Computed values

wurtzite CdS (space group P63mc) (+1% uniaxial strain along [11-20]) was studied in r2SCAN meta-GGA (remark: without LO-TO splitting), where its highest phonon wavenumber at q = 0 (without LO–TO splitting) equals 296 cm⁻¹. Experiment gives CdS (F-43m) a highest zone-centre phonon of 246 cm⁻¹ (film, 4.1 nm, 100 K, in situ resonant Raman).
Within DFT (PBEsol), Hf4CN2 (space group I-4m2) is found to have a formation energy from the elements of -1.37 eV per atom.